Calculations on NbPtSe4 (P2/m) (at 1 GPa) with r2SCAN+rVV10 yield a volume of 22.1 Å³ per atom.
With DFT (LDA), we obtain for Bi₂WO₆ (Aea2) a volume of 13.3 Å³ per atom. In experiments on Bi2WO6 (Pca21), the volume is 13.53 Å³/atom (296 K, diffraction).